Computed values

orthorhombic SrHfO3 (Cmcm), (010) in-plane biaxial strain of +3%, no out-of-plane cell relaxation
functional: DD-r2SCANH
calculated band gap: 6.47 eV
measured: unstrained SrHfO3 (cubic perovskite, Pm-3m): band gap = 6.1 eV

tetragonal Sc3PTe2 (I4/mmm), same cell size and shape as In3PTe2
functional: r²SCAN
remark: doubtful: it relaxed to a cell whose proportions differ from the given one's by over 8%
calculated band gap: 0.00 eV

tetragonal Ca2RuN2 (I4/mmm)
functional: HSE06
calculated band gap: 0.00 eV

Ca2SnF8 (C2/m), +1.5% shear strain between [010] and [001]
functional: PBEsol
calculated band gap: 4.75 eV

hexagonal TiMo2GaC2 (P6_3/mmc)
functional: r2SCAN+SOC
calculated band gap: 0.00 eV

tetragonal Ti2TaWN4 (I4/mmm)
functional: HSE06
calculated band gap: 0.00 eV

orthorhombic CdPb2Sn2Te5 (Imm2)
functional: r²SCAN
calculated band gap: 0.00 eV

Hf2SnSiO8 (I-4m2)
functional: r²SCAN
calculated band gap: 4.18 eV

CdHg3Tl4Cl4 (I-42m)
functional: HSE12
calculated band gap: 0.00 eV

YBiO3 (R3c)
functional: CAM-B3LYP
calculated band gap: 7.51 eV
measured: YBiO3 (defective fluorite-type cubic, Fm-3m): smallest direct gap = 3.6 eV (film, spectroscopic ellipsometry and optical transmission)

tetragonal ordered Cd0.2Mg0.8O (I-4m2), under +6.75% shear between [001] and [100]
functional: HSE06
calculated band gap: 3.32 eV

orthorhombic Ag2GeSe2Te (Cmc2_1)
functional: HSE06
calculated band gap: 0.92 eV

hexagonal Zr6Si2Al (P-62m), same cell size and shape as Zr6Ga2Al
functional: HSE06
calculated band gap: 0.00 eV

orthorhombic Ga2AlBP4 (Amm2)
functional: r2SCAN+D4
calculated band gap: 1.21 eV

hexagonal Mg3Y3IrSi2 (P-62m)
functional: PBEsol
calculated band gap: 0.00 eV

orthorhombic ZnSb2 (Pna2_1)
functional: DD-r2SCANH+SOC
calculated band gap: 1.23 eV

MgZnO2 (P63mc)
functional: LDA
calculated band gap: 1.73 eV
measured: Mg0.5Zn0.5O (alloy): band gap = 4.5 eV (film)

hexagonal MgTi5 (P-6m2), pressurized to 15 GPa
functional: MS-PBEl
calculated band gap: 0.00 eV

cubic TaNiCu4 (F-43m)
functional: MS1
calculated band gap: 0.00 eV

monoclinic RbKSb2S4 (C2), (001) in-plane biaxial strain of +0.8%
functional: TASK
calculated band gap: 2.79 eV

tetragonal Pd7Tl (I4/mmm)
functional: MS-B86bl
calculated band gap: 0.00 eV

rhombohedral Sr2HgI4 (R-3m), same cell size and shape as Ca2HgI4
functional: HSE06
calculated band gap: 3.61 eV

triclinic SrCu2SiS3Se (P1)
functional: TASK
calculated band gap: 2.40 eV

orthorhombic Ca2Pd2Zn (Immm)
functional: HSE06
calculated band gap: 0.00 eV